Calculated properties

We ran MACE-MPA-0 (machine-learned potential) on SnGe$_{2}$SiO$_{8}$ [No. 12] and found that its V/N is 9.9 Å³ per atom.
When HfSnO$_{4}$ [No. 115] is calculated with DFT (PBE), the V/N is 11.8 Å³ per atom.
When Se [No. 152] is calculated with PET-MAD-S 1.6+D3(BJ) (machine-learned potential) (remark: doubtful: it relaxed to a cell whose proportions differ from the given one's by over 8%), the V/N is 27.6 Å³ per atom. In experiments on Se (P3121), the volume is 26.10 Å³/atom (diffraction).
When Ti$_{2}$Nb$_{3}$CrN$_{6}$ [No. 156] ([11-20] axis strained uniaxially by -2%) is calculated with PET-OMat-S (machine-learned potential), the V/N is 10.1 Å³ per atom.
We ran DFT-LDA on rutile-type CoF$_{2}$ and found that its V/N is 10.8 Å³ per atom. As measured, it has a volume of 11.69 Å³/atom (diffraction).
When CoNiIn$_{2}$ [No. 123] (under biaxial strain of -1.6% in the (001) plane) is calculated with MACE-MPA-0 (machine-learned potential), the V/N is 15.3 Å³ per atom.
When KLaO$_{2}$ [No. 166] is calculated with DFT (PBEsol), the V/N is 18.2 Å³ per atom. In the lab, it shows a volume of 18.49 Å³/atom (diffraction).
When FeAg$_{3}$ [No. 25] is calculated with DFT (PBE), the V/N is 16.5 Å³ per atom.
When BiIn$_{3}$O$_{6}$ [No. 146] (under biaxial strain of -1.2% in the (11-20) plane) is calculated with DFT (PBE), the V/N is 14.0 Å³ per atom.
We ran DFT-LDA on MgZnO2 [Cmmm] and found that its V/N is 12.1 Å³ per atom.
When CaZnO$_{2}$ [No. 156] is calculated with DFT (PBE), the V/N is 15.1 Å³ per atom.
When HgSTe$_{4}$ [No. 59] is calculated with DFT (PBEsol), the V/N is 29.8 Å³ per atom.
We ran DFT (PBE) on PbCdF$_{4}$ [No. 123] ([110] axis strained uniaxially by +3%) and found that its V/N is 15.9 Å³ per atom.
When TaW$_{6}$Mo [No. 10] (under biaxial strain of -2% in the (001) plane) is calculated with DFT (PBEsol), the V/N is 15.5 Å³ per atom.
We ran r2SCAN meta-GGA on RuCoIrPtSi$_{8}$ [No. 25] and found that its V/N is 14.5 Å³ per atom.
When Y2ScInN4 [R3m] (+1.2% biaxial strain in the (11-20) plane) is calculated with DFT (PBEsol), the V/N is 13.3 Å³ per atom.
When HfZrN [No. 6] (under biaxial strain of -0.75% in the (001) plane) is calculated with DFT (PBEsol), the V/N is 15.3 Å³ per atom.
We ran DFT (PBEsol) on Li$_{5}$NCl$_{2}$ [No. 166] ([1-100] axis strained uniaxially by -1.5%) and found that its V/N is 13.2 Å³ per atom.
When WS$_{2}$ [No. 194] ([1-100] axis strained uniaxially by +4.5%) is calculated with PET-OMat-S+D3(BJ) (machine-learned potential), the V/N is 18.1 Å³ per atom. Measurements on unstrained WS2 (P63/mmc) find a volume of 17.68 Å³/atom (diffraction).
When HfMoN$_{2}$ [No. 187] (under biaxial strain of -1.2% in the (11-20) plane) is calculated with PET-OMat-S (machine-learned potential), the V/N is 10.9 Å³ per atom.
When B1 InN (at 12 gigapascals) is calculated with DFT (PBEsol), the V/N is 11.8 Å³ per atom. In experiments on InN (P63mc) at ambient pressure, the volume is 15.39 Å³/atom (diffraction).
We ran r2SCAN meta-GGA on BaSrZr$_{2}$O$_{6}$ [No. 44] and found that its V/N is 14.4 Å³ per atom.
When In4Sb3P [P-43m] is calculated with DFT-LDA, the V/N is 31.2 Å³ per atom.
We ran PBE+D3(BJ) on InGaPAs [I212121] and found that its V/N is 24.5 Å³ per atom.